Simulation summary

NaSO2Br in P21/m, (010) surface, 11.0 Å film
functional: DFT-LDA
calculated VBM–CBM gap: 1.51 eV

VNbO4 in I41/a, (001) surface, 12.6 Å film
functional: r2SCAN+D3(BJ)-ATM
calculated VBM–CBM gap: 0.27 eV

Ir₆CoGa₅ (001) surface in Immm, #71, slab thickness = 19.1 Å
functional: HSE06 hybrid DFT
calculated VBM–CBM gap: 0.00 eV

Sc3AgIn2 in P-3m1, (10-10) surface, 12.8 Å film
functional: HSEsol
calculated VBM–CBM gap: 0.00 eV

copper(II) tantalate (CuTa₂O₆) in P1̄, #2
functional: SCAN0
remark: doubtful: the cells may differ in a second way, such as a distortion that only some of them made, so their differences needn't come from the stated change
calculated VBM–CBM gap: 5.23 eV
expt.: CuTa2O6 (phase not stated): band gap 2.4 eV

Pb₃Se₂Br₂ in P1̄, #2
functional: evGW@r2SCAN
calculated VBM–CBM gap: 1.78 eV
expt.: Pb3Se2Br2 (cubic): band gap 1.48 eV

SrAu₂SiSe₄ in I222, #23
functional: SCAN+rVV10
calculated VBM–CBM gap: 1.10 eV

PdAuSb₂ (101̄0) surface in P3̄m1, #164, slab thickness = 3.7 Å
functional: r2SCAN+SOC
calculated VBM–CBM gap: 0.00 eV

Cu₂SeTe in I4̄2d, #122
functional: HSE06 hybrid DFT
calculated VBM–CBM gap: 0.00 eV

Co₃Cu (110) surface in P4/mmm, #123, slab thickness = 5.2 Å
functional: HSE06 hybrid DFT
calculated VBM–CBM gap: 0.00 eV

Rb2TeBr4I2 in I4/m, (101) surface, 6.4 Å film
functional: DFT (PBEsol)
calculated VBM–CBM gap: 2.11 eV

BaZn₂AlSn (100) surface in I4mm, #107, slab thickness = 11.5 Å
functional: DFT (PBEsol)
calculated VBM–CBM gap: 0.00 eV

Pb₂Bi₂S₅ in P3̄m1, #164
functional: HSE12
calculated VBM–CBM gap: 1.45 eV

HfNi2Si2 in P4/nmm
functional: HSE06 hybrid DFT
calculated VBM–CBM gap: 0.00 eV

Ir₅Al₆ (001) surface in Immm, #71, slab thickness = 6.3 Å
functional: r2SCAN meta-GGA
calculated VBM–CBM gap: 0.00 eV

Zr₂WTiTe₈ in C2/m, #12, sheet, 1-layer
functional: DFT-LDA
calculated VBM–CBM gap: 0.00 eV

GdNiAl (101̄0) surface in P6̄2m, #189, slab thickness = 11.8 Å
functional: r2SCAN meta-GGA
calculated VBM–CBM gap: 0.00 eV

Bi₂PoSe₂ in R3m, #160, sheet, 2L
functional: LDA (VWN)
remark: doubtful: the gap is so narrow that the bands may be crossed or inverted
calculated VBM–CBM gap: 0.14 eV

HfTiMnRh in P4mm, #99
functional: HSE06 hybrid DFT
calculated VBM–CBM gap: 0.00 eV

Zr2Sn in P63/mmc, (11-20) surface, 10.0 Å film
functional: HISS
calculated VBM–CBM gap: 0.00 eV

NaAsS₂ (001) surface in C2/c, #15, slab thickness = 5.5 Å
functional: HSE06 hybrid DFT
calculated VBM–CBM gap: 2.05 eV
expt.: bulk NaAsS2 (P21/c): band gap 2.23 eV

Ga2AlP3 in Cc
functional: TASK
calculated VBM–CBM gap: 2.47 eV

AuSnSb₂ (100) surface in Cmmm, #65, slab thickness = 11.8 Å
functional: vdW-DF3-opt2
calculated VBM–CBM gap: 0.00 eV

RbTlI₂ in R3m, #160
functional: r2SCAN+SOC
calculated VBM–CBM gap: 2.98 eV

SnPb₃HgSe₅ in Cm, #8
functional: DFT (PBEsol)
remark: doubtful: the cells may differ in a second way, such as a distortion that only some of them made, so their differences needn't come from the stated change
calculated VBM–CBM gap: 0.00 eV

CaZrNbVO₈ in I4̄m2, #119
functional: GW (G0W0@HSE06)
calculated VBM–CBM gap: 5.32 eV

PtAgCu5Al in R3m
functional: HSE06 hybrid DFT
calculated VBM–CBM gap: 0.00 eV

Nb2WSi2 in P4/mbm
functional: PBEsol+DMFT
calculated VBM–CBM gap: 0.00 eV

DyIr₂Si₂ in I4/mmm, #139
functional: DFT (PBEsol)
calculated VBM–CBM gap: 0.00 eV

Y₅InTe₄, (001) film, roughly 9 angstroms thick, using the ordered phase's crystallographic axes
functional: BEEF-vdW
calculated VBM–CBM gap: 0.00 eV

Pb₂SeTe (101) surface in I4₁/amd, #141, slab thickness = 11.2 Å
functional: LAK
calculated VBM–CBM gap: 1.30 eV
expt.: bulk PbSe0.5Te0.5 (alloy, Fm-3m): band gap 0.3 eV (300 K, optical gap)

PdZrAs₂ (100) surface in P4/nmm, #129, slab thickness = 13.5 Å
functional: r2SCAN+SOC
calculated VBM–CBM gap: 0.00 eV